Computed values

LDA predicts that Se(S) (site 1 of 3) in tetragonal In2S3 (1-in-24 replacement) has a calculated largest gap near E_F of 0.596 eV and a calculated energy gap between occupied and unoccupied states of 0.596 eV. Experiment gives undoped In2S3 (beta, tetragonal, I41/amd) a band gap of 2.0 eV (single crystal, optical absorption).
vdW-DF3-opt2 predicts that Sn(As) in La2PdZnAs2O2 (P-4m2, #115) (1-in-8 replacement) has a near-Fermi-level density of states (DOS, window half-width ≈ 0.4 eV) of 0.342 states/eV per atom.
r2SCAN predicts that Na5AgAs2S8 (Pm) has an average nearest-neighbor distance around Ag (CN = 4) of 2.602 angstrom and an average nearest-neighbor distance around Na (CN = 4) of 2.749 angstrom.
LDA predicts that the (0001) facet of In2Se (P63/mmc, #194) (thickness t = 22.5 Å) has an E_vac − E_F of 3.78 eV.
PBEsol predicts that BaFeSi3 (I4mm, #107) has a near-Fermi-level density of states (DOS, window half-width ≈ 0.2 eV) of 0.808 states/eV per atom, a modulus of rigidity (Hill average) of 41.52 GPa, a VRH Young's modulus of 108.9 GPa, an elastic stiffness constant C11 of 129.7 GPa, an elastic stiffness constant C12 of 73.13 GPa and an elastic stiffness constant C13 of 76.03 GPa.
SOGGA gives Sr2ScO3F (P4/nmm) an electron effective mass m* of 0.44 m₀.
r2SCAN+D3(BJ) predicts that V(S)⁰ (site 7 of 10) in TiSn3NbS10 (P3m1, #156) (periodic cell with 45 atoms) has a near-Fermi-level density of states (DOS, window half-width ≈ 0.4 eV) of 0.196 states/eV per atom.
r2SCAN gives the (110) facet of La2Fe2P2N (C2/m, #12) (thickness t = 10.4 Å) a near-Fermi-level density of states (DOS, window half-width ≈ 0.2 eV) of 0.664 states/eV per atom.
optB88-vdW predicts that the (010) surface of Nb3W3Mo2 (Immm) (9.0 Å film) (remark: doubtful: it includes the strain energy of another functional's geometry) has a surface formation energy of 2.97 J m-2.
HSE06 predicts that Hf5Ti3Mo6 (Pm, #6) (remark: doubtful: it includes the strain energy of another functional's geometry) has a heat of formation of 0.12 eV per atom.
HSE12s predicts that a sheet of W2SeTe3 (Pmc21) (2 layers) has a calculated E_g^dir of 1.203 eV.
r2SCAN+rVV10 gives the (001) facet of MgHf2O5 (Cmcm, #63) (thickness t = 15.5 Å) (remark: doubtful: it includes the strain energy of another functional's geometry) a surface formation energy of 2.11 J m-2.
HSE12 gives a neutral S vacancy in a sheet of PtS2 (36-atom cell) (remark: doubtful) an electron affinity χ of 4.76 eV.
PBEsol gives Ga(Zn) (next to 4 Hf, 4 Y and 3 Zn) in Y2Hf3Zn2 (R3m, #160) (1-in-8 replacement) a near-Fermi-level density of states (DOS, window half-width ≈ 0.4 eV) of 0.711 states/eV per atom.
r2SCAN gives the (11-20) facet of V2CS (R-3m, #166) (thickness t = 4.6 Å) a near-Fermi-level density of states (DOS, window half-width ≈ 0.2 eV) of 0.766 states/eV per atom.
PET-OMat-S (machine-learned potential) predicts that Na substituting for Si in Cr3Si (Pm-3n) (1 in 8) has a ΔE_sub of 6.86 eV.
HSEsol gives Ir(Pt) (site 2 of 3) in Pt3Si (C2/m, #12) (1-in-24 replacement) a near-Fermi-level density of states (DOS, window half-width ≈ 0.4 eV) of 0.253 states/eV per atom.
HSE06 gives the (101) surface of MgTi (P4/nmm) (13.7 Å film) a near-Fermi-level density of states (DOS, window half-width ≈ 0.2 eV) of 0.361 states/eV per atom.
PET-MAD-S 1.6 (machine-learned potential) gives TaNb10 (C2/m, #12) a modulus of rigidity (Hill average) of 13.31 GPa, a VRH Young's modulus of 38.37 GPa, a Poisson's ratio (Voigt–Reuss–Hill average) of 0.441, a polycrystalline longitudinal sound velocity of 3.709 km/s, a transverse wave speed c_T in a polycrystalline solid of 1.204 km/s and a θ_D^el of 155.0 K.
MS2 predicts that Y(Sc) in cubic Laves phase ScIr2 (1-in-8 replacement) (remark: doubtful: it includes the strain energy of another functional's geometry) has a ΔE_sub of -0.09 eV.
PBEsol predicts that NbRuCu (I4mm) has an elastic stiffness constant C13 of 158.6 GPa, an elastic stiffness constant C33 of 363.9 GPa, an elastic stiffness constant C44 of 79.44 GPa and a Poisson's ratio (Voigt–Reuss–Hill average) of 0.374.
MVS gives the (10-11) facet of CaIr2O6 (P-31m, #162) (thickness t = 6.6 Å) a magnetization M of 0.44 μB/atom.
HISS gives the (0001) facet of Fe4CoAl2 (R-3m, #166) (thickness t = 5.8 Å) a magnetization M of 1.85 μB/atom.
LDA gives Fe6AlSi5 (Immm, #71) (remark: doubtful: it includes the strain energy of another functional's geometry) a heat of formation of -0.67 eV per atom.